Simulation summary

With r²SCAN, we obtain for GaAu$_4$ in I$\bar{4}$2m, tetragonal (remark: doubtful) a unit cell dimension c of 5.506 Å.
With r²SCAN, we obtain for MoTi$_4$HfSi$_4$ in P4/m, tetragonal (+1.2% axial strain in the [110] direction) a unit cell dimension c of 3.398 Å, a D$_{calc}$ of 6.223 g/cm^3, a mean nearest-neighbour (NN) spacing of 2.512 Å, a shortest Ti nearest-neighbour distance of 2.557 Å, a distance from Ti to its farthest first-shell neighbor of 2.701 Å and an average transverse strain of -0.339 %.
Calculations on ordered In$_{0.25}$Ga$_{0.375}$Al$_{0.375}$As in P3m1, trigonal (-1.6% biaxial strain parallel to (10$\bar{1}$0)) with HSE06 yield a unit cell dimension c of 26.46 Å, a D$_{calc}$ of 4.908 g/cm^3, a mean nearest-neighbour (NN) spacing of 2.456 Å, a shortest Al nearest-neighbour distance of 2.444 Å and a distance from Al to its farthest first-shell neighbor of 2.480 Å.
With HSE06+D3, we obtain for SnS2 in R-3m (+1.2% uniaxial strain along [1-100]) a unit cell dimension c of 18.44 Å, a D$_{calc}$ of 4.244 g/cm^3, a mean nearest-neighbour (NN) spacing of 2.555 Å, a shortest S nearest-neighbour distance of 2.555 Å, a distance from S to its farthest first-shell neighbor of 2.574 Å and an average transverse strain of -0.259 %. When unstrained SnS2 (P-3m1) is measured, the density is 4.5 g/cm³ (288 to 298 K).
Calculations on Cr$_2$Sc$_2$Ba$_3$As$_2$O$_5$ in I4/mmm, tetragonal (-3% biaxial strain parallel to (100)) with r²SCAN yield a unit cell dimension c of 28.09 Å, a D$_{calc}$ of 5.694 g/cm^3, a mean nearest-neighbour (NN) spacing of 2.328 Å, a shortest As nearest-neighbour distance of 2.500 Å, a distance from As to its farthest first-shell neighbor of 2.557 Å and a (100) out-of-plane strain of 2.828 %.
With r²SCAN, we obtain for BaP$_2$HfO$_6$ in R$\bar{3}$, rhombohedral (remark: doubtful: two programs disagree under PBEsol) a unit cell dimension c of 20.31 Å.
Calculations on NiPt$_2$Co$_3$Pd$_2$ in I$\bar{4}$m2, tetragonal (-1.5% biaxial strain parallel to (100)) with r²SCAN yield a unit cell dimension c of 14.37 Å, a D$_{calc}$ of 13.27 g/cm^3, a mean nearest-neighbour (NN) spacing of 2.590 Å, a shortest Ni nearest-neighbour distance of 2.585 Å, a distance from Ni to its farthest first-shell neighbor of 2.703 Å and a (100) out-of-plane strain of 2.210 %.
Calculations on KPdF6 in R-3m (-1.2% uniaxial strain along [1-100]) with r²SCAN yield a unit cell dimension c of 7.202 Å, a D$_{calc}$ of 3.796 g/cm^3, a mean nearest-neighbour (NN) spacing of 1.987 Å, a shortest K nearest-neighbour distance of 2.716 Å, a distance from K to its farthest first-shell neighbor of 2.911 Å and an average transverse strain of 0.332 %.
Calculations on Ba2TcSe4 in I4/mmm (+1.2% biaxial strain in the (100) plane) with r²SCAN yield a unit cell dimension c of 16.98 Å, a D$_{calc}$ of 5.726 g/cm^3, a mean nearest-neighbour (NN) spacing of 2.750 Å, a shortest Tc nearest-neighbour distance of 2.398 Å, a distance from Tc to its farthest first-shell neighbor of 2.736 Å and a (100) out-of-plane strain of -1.017 %.
With r²SCAN, we obtain for In$_4$Rh$_2$IrBa in R$\bar{3}$m, rhombohedral (+3% biaxial strain parallel to (11$\bar{2}$0)) a unit cell dimension c of 31.77 Å, a D$_{calc}$ of 8.758 g/cm^3, a mean nearest-neighbour (NN) spacing of 2.846 Å, a shortest Ir nearest-neighbour distance of 2.775 Å, a distance from Ir to its farthest first-shell neighbor of 2.854 Å and a (11$\bar{2}$0) out-of-plane strain of -1.813 %.
Calculations on Cu$_2$Ga$_2$Sr$_3$O$_5$Se$_2$ in I4/mmm, tetragonal (+1% axial strain in the [100] direction) with r²SCAN yield a unit cell dimension c of 27.32 Å, a D$_{calc}$ of 6.046 g/cm^3, a mean nearest-neighbour (NN) spacing of 2.237 Å, a shortest Se nearest-neighbour distance of 2.487 Å, a distance from Se to its farthest first-shell neighbor of 2.498 Å and an average transverse strain of -0.364 %.
With r²SCAN, we obtain for Ag$_3$Ca$_4$Ge in R$\bar{3}$m, rhombohedral (+0.8% axial strain in the [11$\bar{2}$0] direction) a unit cell dimension c of 25.60 Å, a D$_{calc}$ of 4.674 g/cm^3, a mean nearest-neighbour (NN) spacing of 3.122 Å, a shortest Ge nearest-neighbour distance of 3.124 Å, a distance from Ge to its farthest first-shell neighbor of 3.155 Å and an average transverse strain of -0.202 %.
Calculations on chalcopyrite AgGaS2 in I-42d with PBEsol (remark: doubtful) yield a unit cell dimension c of 10.49 Å. As measured, it has a = 5.755, c = 10.28 Å (chalcopyrite, 298 K).
With PBEsol, we obtain for RbHfBr3 in P63/mmc (remark: doubtful: the cells may be in different spin or electronic states, so their differences needn't come from the stated change) a unit cell dimension c of 5.643 Å.
With HSE06, we obtain for CdS in R3m, rhombohedral (+1.5% axial strain in the [1$\bar{1}$00] direction) a unit cell dimension c of 50.73 Å, a D$_{calc}$ of 4.675 g/cm^3, a mean nearest-neighbour (NN) spacing of 2.552 Å, a shortest S nearest-neighbour distance of 2.552 Å, a distance from S to its farthest first-shell neighbor of 2.559 Å and an average transverse strain of -0.525 %. In the lab, unstrained CdS (wurtzite, zincblende) shows a density of 4.82 g/cm³ (300 K).
With r²SCAN, we obtain for AlCuCo in I4mm, tetragonal (-0.75% axial strain in the [100] direction) a unit cell dimension c of 8.641 Å, a D$_{calc}$ of 7.167 g/cm^3, a mean nearest-neighbour (NN) spacing of 2.430 Å, a shortest Cu nearest-neighbour distance of 2.483 Å and a distance from Cu to its farthest first-shell neighbor of 2.852 Å.
With r²SCAN, we obtain for Mn$_2$B in I4/mcm, tetragonal (+1.5% axial strain in the [100] direction) a unit cell dimension c of 4.053 Å, a D$_{calc}$ of 7.761 g/cm^3, a mean nearest-neighbour (NN) spacing of 2.108 Å, a shortest B nearest-neighbour distance of 2.027 Å, a distance from B to its farthest first-shell neighbor of 2.162 Å and an average transverse strain of -0.443 %. When unstrained Mn2B (CuAl2 type, I4/mcm) is measured, a = 5.148, c = 4.208 Å (X-ray diffraction). When unstrained Mn2B (tetragonal, I4/mcm) is measured, the density is 7.2 g/cm³ (298 K).
With r²SCAN, we obtain for ReLaRb$_2$N$_4$ in I$\bar{4}$, tetragonal (remark: doubtful: two programs disagree under PBEsol) a unit cell dimension c of 8.513 Å.
Calculations on Sn$_3$HfS$_6$Se$_2$ in P3m1, trigonal (+3% biaxial strain parallel to (10$\bar{1}$0)) with HSE06+D3 yield a unit cell dimension c of 25.47 Å, a D$_{calc}$ of 4.813 g/cm^3, a mean nearest-neighbour (NN) spacing of 2.568 Å, a shortest Hf nearest-neighbour distance of 2.535 Å, a distance from Hf to its farthest first-shell neighbor of 2.570 Å and a (10$\bar{1}$0) out-of-plane strain of -0.837 %.
Calculations on Sr3Sc2O7 in I4/mmm with r²SCAN (remark: doubtful: two programs disagree under PBEsol) yield a unit cell dimension c of 20.80 Å.
Calculations on PdCo$_2$CrN in P4/mmm, tetragonal (+1.6% axial strain in the [001] direction) with r²SCAN (remark: doubtful: two programs disagree under PBEsol) yield a unit cell dimension c of 3.998 Å, a shortest Cr nearest-neighbour distance of 1.999 Å and a distance from Cr to its farthest first-shell neighbor of 1.999 Å.
With r²SCAN, we obtain for Pd$_2$Ge in P6$_3$/mmc, hexagonal (remark: doubtful) a unit cell dimension c of 5.650 Å.
Calculations on Co2CuIn2 in I4/mmm (+1.2% uniaxial strain along [100]) with PBEsol yield a unit cell dimension c of 16.30 Å, a D$_{calc}$ of 9.347 g/cm^3, a mean nearest-neighbour (NN) spacing of 2.608 Å, a shortest Co nearest-neighbour distance of 2.430 Å, a distance from Co to its farthest first-shell neighbor of 3.019 Å and an average transverse strain of -0.562 %.
Calculations on AlB5N6 in P3m1 (-1.2% biaxial strain in the (10-10) plane) with r²SCAN yield a unit cell dimension c of 12.99 Å, a D$_{calc}$ of 3.514 g/cm^3, a mean nearest-neighbour (NN) spacing of 1.560 Å, a shortest N nearest-neighbour distance of 1.513 Å, a distance from N to its farthest first-shell neighbor of 1.622 Å and a (10$\bar{1}$0) out-of-plane strain of 0.367 %.
Calculations on CdGe$_3$Zn$_2$O$_6$ in Cmm2, orthorhombic with r2SCAN+rVV10 (remark: doubtful: two programs disagree under rev-vdW-DF2) yield a unit cell dimension c of 4.132 Å.
With r²SCAN, we obtain for ordered Si$_{0.5}$Ge$_{0.1}$Sn$_{0.4}$ in R3m, rhombohedral (+1% biaxial strain parallel to (10$\bar{1}$0)) a unit cell dimension c of 51.73 Å, a D$_{calc}$ of 4.337 g/cm^3, a mean nearest-neighbour (NN) spacing of 2.462 Å, a shortest Sn nearest-neighbour distance of 2.584 Å, a distance from Sn to its farthest first-shell neighbor of 2.858 Å and a (10$\bar{1}$0) out-of-plane strain of -0.536 %.
Calculations on wurtzite ZnTe in P63mc (-1.6% biaxial strain in the (10-10) plane) with HSE06 yield a unit cell dimension c of 7.014 Å, a D$_{calc}$ of 5.642 g/cm^3, a mean nearest-neighbour (NN) spacing of 2.638 Å, a shortest Te nearest-neighbour distance of 2.638 Å, a distance from Te to its farthest first-shell neighbor of 2.654 Å and a (10$\bar{1}$0) out-of-plane strain of 1.200 %. Experimentally, unstrained ZnTe (hexagonal high-temperature form, P63mc) has a = 4.31, c = 7.09 Å (high-temperature form, above 430 C). Experimentally, unstrained ZnTe (sphalerite, F-43m) has a density of 5645 kg/m³.
Calculations on Sn$_4$CuPd$_2$ in R$\bar{3}$m, rhombohedral (+3% biaxial strain parallel to (11$\bar{2}$0)) with r²SCAN yield a unit cell dimension c of 28.03 Å, a D$_{calc}$ of 8.397 g/cm^3, a mean nearest-neighbour (NN) spacing of 2.704 Å, a shortest Cu nearest-neighbour distance of 2.659 Å, a distance from Cu to its farthest first-shell neighbor of 2.792 Å and a (11$\bar{2}$0) out-of-plane strain of -3.772 %.
Calculations on Ga$_5$IrU in P4/mmm, tetragonal (+1% axial strain in the [100] direction) with r²SCAN yield a unit cell dimension c of 6.652 Å, a D$_{calc}$ of 10.36 g/cm^3, a mean nearest-neighbour (NN) spacing of 2.656 Å, a shortest U nearest-neighbour distance of 2.927 Å, a distance from U to its farthest first-shell neighbor of 3.326 Å and an average transverse strain of -0.189 %. As measured, unstrained Ga5IrU (HoCoGa5 type, P4/mmm) has a = 4.317, c = 6.745 Å (diffraction).
Calculations on Cd2InSbO6 in R3 with r²SCAN (remark: doubtful: two programs disagree under PBEsol) yield a unit cell dimension c of 14.11 Å.
Calculations on C16H22O8 in P-1 (at 2 GPa) with r2SCAN+D3(BJ) yield a unit cell dimension c of 8.860 Å, a D$_{calc}$ of 1.525 g/cm^3, a mean nearest-neighbour (NN) spacing of 1.141 Å, a shortest O nearest-neighbour distance of 1.210 Å, a distance from O to its farthest first-shell neighbor of 1.455 Å and a relative volume change of -10.17 %. In the lab, C16H22O8 (P-1) shows a = 7.752, b = 9.354, c = 6.814 Å (293 K, X-ray diffraction, on the paper's own axes).
Calculations on ordered TiTa$_{0.5}$Nb$_{0.5}$Co$_6$ in P4/mmm, tetragonal (-1.6% axial strain in the [100] direction) with r²SCAN yield a unit cell dimension c of 3.591 Å, a D$_{calc}$ of 9.857 g/cm^3, a mean nearest-neighbour (NN) spacing of 2.496 Å, a shortest Co nearest-neighbour distance of 2.483 Å, a distance from Co to its farthest first-shell neighbor of 2.553 Å and an average transverse strain of 0.553 %.